{"compound": "orthorhombic InB4P5", "space_group": "Imm2, orthorhombic", "method": "DFT-HSE06", "remark": "doubtful", "computed direct band gap [eV]": 0.276}
{"compound": "orthorhombic potassium platinum sulfide K2PtS2", "space_group": "Cmc21, orthorhombic", "system": "at 4 GPa", "method": "GW (G₀W₀@PBE)", "computed direct band gap [eV]": 3.140}
{"compound": "rhombohedral BaSrNBr", "space_group": "R-3m, rhombohedral", "method": "DFT-HSE06", "computed direct band gap [eV]": 2.441}
{"compound": "rhombohedral ordered Cd0.25Zn0.75S0.5Se0.5", "space_group": "R3m, rhombohedral", "system": "on the lattice of MgZn3S2Se2", "method": "DFT-PBEsol", "computed direct band gap [eV]": 0.788}
{"compound": "monoclinic indium sulfide (In2S3)", "space_group": "C2/m, monoclinic", "system": "+3% biaxial strain in the (001) plane", "expt.": "unstrained In2S3 (β, tetragonal, spinel type, I41/amd): smallest direct gap = 2.03 eV", "method": "DFT-r2SCAN", "computed direct band gap [eV]": 1.393}
{"compound": "Sr2AlBiO6", "space_group": "I4/m", "method": "r2SCANh", "computed direct band gap [eV]": 2.237}
{"compound": "monoclinic Au2BeI3Br", "space_group": "Cm, monoclinic", "method": "DFT-HSE06", "computed direct band gap [eV]": 2.249}
{"compound": "rhombohedral barium lanthanum tin oxide BaLa2SnO6", "space_group": "R3, rhombohedral", "method": "DFT-r2SCAN", "computed direct band gap [eV]": 4.064}
{"compound": "orthorhombic rubidium copper oxide RbCuO2", "space_group": "Cmcm, orthorhombic", "method": "DFT-HSE06", "computed direct band gap [eV]": 3.384}
{"compound": "orthorhombic ordered Hf0.5Zr0.5O2", "space_group": "Cmmm, orthorhombic", "system": "+1.5% biaxial strain in the (100) plane", "method": "DFT-HSE06", "computed direct band gap [eV]": 5.128}
{"compound": "Ga2Al2N3As", "space_group": "Cmm2", "system": "on the lattice of Ga2Al2N3P", "method": "DFT-r2SCAN", "remark": "doubtful: the gap is so narrow that the bands may be crossed or inverted", "computed direct band gap [eV]": 0.117}
{"compound": "InAlTe3", "space_group": "P21/m", "method": "DFT-HSE06", "computed direct band gap [eV]": 1.323, "mh* (harmonic average over directions) [m0]": 0.565}
{"compound": "rhombohedral ordered Ga0.4Al0.6P", "space_group": "R3m, rhombohedral", "method": "DFT-HSE06", "computed direct band gap [eV]": 2.905}
{"compound": "trigonal zinc sulfide (ZnS)", "space_group": "P3m1, trigonal", "system": "+2% biaxial strain in the (11-20) plane", "expt.": "unstrained ZnS (zincblende, F-43m): band gap = 3.85 eV (19 K, measured value quoted from literature)", "method": "HSEsol", "computed direct band gap [eV]": 3.016}
{"compound": "MgCu2SiSe4", "space_group": "Pmn21", "method": "DFT-HSE06", "computed direct band gap [eV]": 2.117}
{"compound": "cubic radium scandium bismuth oxide Ra2ScBiO6", "space_group": "Fm-3m, cubic", "method": "DFT-HSE06", "computed direct band gap [eV]": 3.214}